formula	symmetry	system	method	remark	result	lab value
PbRhO$_{3}$	P6$_{3}$/mmc	keeping the BaRhO$_{3}$ lattice	DFT-PBEsol	-	N(E) within ~0.2 eV of E$_{F}$ 0.545 states/eV per atom	-
MgCdS$_{2}$	P$\bar{4}$m2	-	DD-r2SCANH	-	computed electronic band gap 3.7 eV	-
PdNi$_{6}$Ag$_{3}$Sn$_{2}$	P$\bar{3}$m1	keeping the PdNi$_{6}$Cu$_{3}$Sn$_{2}$ lattice	DFT (r2SCAN)	-	N(E) within ~0.4 eV of E$_{F}$ 0.618 states/eV per atom	-
Pb$_{2}$SnSTe$_{2}$	I4/mmm	-	hybrid DFT (HSE06)	-	computed E$_{g}$^dir 0.564 eV	-
Hf$_{2}$Ti$_{2}$BiSb	I4mm	-	SevenNet-0 (machine-learned potential)	-	Voigt–Reuss–Hill shear modulus 19.15 GPa; aggregate Young's modulus Y (VRH) 54.39 GPa; C11 109.5 GPa; C12 104.0 GPa; C13 113.6 GPa; C33 200.4 GPa	-
HfSi$_{5}$C$_{3}$Ge$_{3}$	P3m1	-	GFN1-xTB (tight binding)	-	N(E) within ~0.4 eV of E$_{F}$ 0.360 states/eV per atom	-
K$_{5}$PtAgO$_{2}$	P4/mmm	-	revTPSS	-	formation energy from the elements -0.6 eV/atom	-
Hg$_{2}$Zn$_{3}$Se$_{4}$Te	R3m	external pressure of 4 GPa	Stillinger-Weber (force field)	-	volume per atom 25 Å³ per atom	-
Mn$_{4}$Co$_{3}$Ni	P4/mmm	-	DFT (LDA)	without LO-TO splitting	highest-frequency Γ mode without LO–TO splitting 320 1/cm	-
ZrPdCuTl	F$\bar{4}$3m	-	DFT (LDA)	-	N(E) within ~0.2 eV of E$_{F}$ 0.390 states/eV per atom; ⟨v$_{F}$⟩ 4.894 10⁵ m/s	-
Tl$_{2}$MnF$_{5}$	P4/mmm	-	PBEsol+DMFT	-	maximum PM-phase persistent d-shell moment 3.912 μB; largest instantaneous d-electron local moment 3.963 μB	-
MoAl5	P321	-	DFT (r2SCAN)	-	formation energy from the elements -0.3 eV/atom	-
Sb2RuFeO6	Cm	-3% uniaxial strain along [100]	DFT-PBEsol	-	volume per atom 13 Å³ per atom	-
ruthenium monoboride	P$\bar{6}$m2	under uniaxial strain of +0.8% in the [11$\bar{2}$0] direction	PET-OMAD-S (machine-learned potential)	-	volume per atom 10 Å³ per atom	-
CaNi$_{2}$As$_{2}$	P4/nmm	-4.5% (001) biaxial strain	DFT-PBEsol	-	volume per atom 15 Å³ per atom	-
VRuGa	P63/mmc	-	r2SCAN+rVV10	-	volume per atom 13 Å³ per atom	-
IrRuRh4Ni2Al8	Imm2	-	DFT (r2SCAN)	-	formation energy from the elements -1.0 eV/atom	-
BeCd5O6	P3m1	-	MS0	doubtful: it includes the strain energy of another functional's geometry	formation energy from the elements -1.2 eV/atom	-
Zn2In2GaGe	P-1	P-1 order with 33% unlike pairs	DFT-PBEsol	-	N(E) within ~0.4 eV of E$_{F}$ 0.354 states/eV per atom; total energy with respect to the P1-ordered phase 1.524 meV per atom	-
AuCu	Pm$\bar{3}$m	-	DFT (r2SCAN)	-	lattice constant a 3.074 Å; ρ$_{calc}$ 14.89 g/cm3; mean distance to the closest neighbouring atom 2.662 Å; smallest first-neighbour distance of gold 2.662 Å; d$_{max}$ from Au to its first coordination shell 2.662 Å	AuCu (tetra-auricupride, P4/mmm): density 15.03 g/cm³
Tl$_{5}$Br$_{4}$I	C2/m	+3% (001) biaxial strain	DFT-PBEsol	-	hole effective mass (harmonic mean over directions) 0.368 m0; strain energy 4.603 meV per atom; mean in-plane stress (negative in compression) 0.683 GPa	-
Zn$_{4}$S$_{2}$SeTe	Pm	-2.4% (001) biaxial strain	HISS	-	computed electronic band gap 1.9 eV	-
YNi$_{3}$B$_{2}$	P6/mmm	keeping the YRh$_{3}$B$_{2}$ lattice	DFT (r2SCAN)	-	bulk modulus K 83 GPa	-
C$_{14}$H$_{14}$N$_{4}$O$_{6}$	P$\bar{1}$	under uniaxial strain of -1.5% in the [100] direction	r2SCAN+D3(BJ)	doubtful: two programs disagree under rVV10	lattice constant a 3.584 Å	C14H14N4O6 (P-1): a = 3.671, b = 7.603, c = 12.478 Å (single crystal, 100 K, single-crystal X-ray diffraction, on the paper's own axes)
FeCoPCl	Pmm2	on the lattice of FeCoPBr	r2SCAN+rVV10	-	mean distance to the closest neighbouring atom 2.171 Å; ⟨d$_{NN}$⟩ (Cl site, 4-fold coordination) 2.226 Å	-
Cs$_{3}$In$_{3}$As$_{2}$	R$\bar{3}$m	keeping the Cs$_{3}$In$_{3}$P$_{2}$ lattice	hybrid DFT (HSE06)	doubtful: the average over energy may be far from the value at the Fermi level itself, and can even change the other way	N(E) within ~0.2 eV of E$_{F}$ 0.836 states/eV per atom	-
TiSnO$_{4}$	I$\bar{4}$m2	-	GW (G0W0 from r2SCAN)	-	computed E$_{g}$^dir 4.547 eV	-
Nd$_{2}$ScNO$_{3}$	I4mm	-	PBEsol+U+SOC	-	max. atomic spin moment m$_{s}$ 2.810 μB; maximum on-site orbital magnetic moment (absolute value) 3.283 μB	-
AuPF$_{6}$	C2/c	-	optB86b-vdW	-	computed electronic band gap 2.5 eV	-
MnGeS$_{3}$	Cmcm	-	hybrid DFT (HSE06)	-	max. atomic spin moment m$_{s}$ 4.038 μB	-
Ge$_{4}$H$_{8}$N$_{2}$S$_{2}$	C2/c	-	rVV10	-	lowest q = 0 optical phonon frequency ν$_{opt}$ (minus sign if imaginary) 27.03 1/cm	-
MnB4	Pnnm	+2.25% uniaxial strain along [100]	DFT (r2SCAN)	-	net magnetic moment μ 0.1 μB per atom	-